First-principles data

Formula & Symmetry & System & Theory & Remark & Result & lab value \\
\hline
C6H10N2O4 & Ibam & at 6 GPa & rVV10 & - & hole effective mass m$_h$* harmonically averaged over directions 5.197 m₀ & - \\
FeCo4Mn & P6/mmm & - & rVV10 & - & total magnetic moment per atom 1.99 μ_B/atom & - \\
CuBSSe & Cc & +1.6% (100) biaxial strain & mBJ & - & median energy of optical transitions 6.088 eV & - \\
CuInCr$_4$Se$_8$ & F$\bar{4}$3m & all spins aligned parallel & r2SCAN & doubtful: the gap is so narrow that the bands may be crossed or inverted & theoretical energy band gap 0.14 eV & - \\
C10H22 & P-1 & - & HSE06+BSE & - & binding energy of the first direct exciton 1.729 eV; lowest dipole-allowed exciton energy 6.883 eV; refractive index at 589 nm including excitonic effects 1.691 & - \\
Ba$_3$SiI$_2$ & Immm & - & r2SCAN & - & average volume per atom 44.0 Å3/atom & Ba3SiI2 (Fddd): volume 43.50 Å³/atom (diffraction) \\
BaPdS$_2$ & Cmcm & -2% (001) biaxial strain & r2SCAN & doubtful & hole effective mass m$_h$* harmonically averaged over directions 1.234 m₀ & - \\
C$_{18}$H$_4$I$_4$N$_4$S$_4$ & P$\bar{1}$ & - & SCAN0 & - & theoretical energy band gap 3.05 eV & - \\
SrNiO$_3$ & P6$_3$mc & -1.5% (11$\bar{2}$0) biaxial strain & r2SCAN & - & theoretical E$_g$^dir 1.777 eV & - \\
Li$_3$In$_2$ & R$\bar{3}$m & -0.5% (0001) biaxial strain & PBEsol & - & electronic DOS in a window of about ±0.2 eV centered on the Fermi energy 0.205 states/eV per atom; energy difference ΔE with respect to the unstrained lattice 0.449 meV/atom; avg. in-plane stress (+ = tension) -0.532 GPa & - \\
La$_4$PdO$_7$ & C2/m & uniaxial strain ε = -0.5% along [001] & r2SCAN & - & theoretical energy band gap 0.70 eV & - \\
AlMnPd$_6$ & P4/mmm & - & PBEsol & - & average volume per atom 14.2 Å3/atom & - \\
CsRbPtC$_2$ & P3m1 & - & HISS+SOC & - & electron band mass 0.41 m₀ & - \\
CaO & Pm-3m & at 4 GPa & r2SCAN & - & electron band mass 0.60 m₀ & CaO (phase not stated) at ambient pressure: electron mass 0.68 m_e (700 to 800 K, polaron, Hall mobility) \\
CoPt$_7$ & Fm$\bar{3}$m & - & PBEsol & - & electronic DOS in a window of about ±0.2 eV centered on the Fermi energy 1.575 states/eV per atom; spin polarization ratio near the Fermi energy -26.97 %; Voigt–Reuss–Hill shear modulus 90.89 GPa; E$_{VRH}$ 245.8 GPa; elastic stiffness c11 371.3 GPa; elastic stiffness c12 230.4 GPa & - \\
PbTiAs2O8 & P-3 & on the lattice of BaTiAs2O8 & PBEsol & - & median energy of optical transitions 5.988 eV & - \\